First-principles data

Task: estimate the r2SCAN meta-GGA result for GeSn4C [Cm] (4.5 GPa).
Answer: longest distance from Ge to its first shell of neighbours 1.959 Å and change in volume -6.094 %

Task: estimate the DSH result for Ti2PbO5 [Pmmn].
Answer: calculated band gap 4.78 eV

Task: estimate the r2SCAN meta-GGA result for CrRbSe2 [R3m].
Answer: largest spin moment on one atom 3.132 μB

Task: estimate the HSE06 hybrid DFT result for YNi2Si2 [I4/mmm] (+2% biaxial strain in the (110) plane).
Answer: volume 15.1 Å³/atom
As measured, unstrained YNi2Si2 (I4/mmm) has a volume of 14.97 Å³/atom (diffraction).